DFT results

hexagonal Al3Ti10Sb3 (P-62m) by r²SCAN → volume per atom 17.8 Å^3/atom
orthorhombic Ag3Gd2CsTe5 (Cmcm) by r²SCAN+rVV10 → volume per atom 31.2 Å^3/atom [expt.: volume = 31.20 Å³/atom (293 K, diffraction)]
tetragonal InPd4Ba2As3 (P-4m2) by r²SCAN → volume per atom 21.8 Å^3/atom
TiMo8 (C2/m) by r²SCAN → volume per atom 15.6 Å^3/atom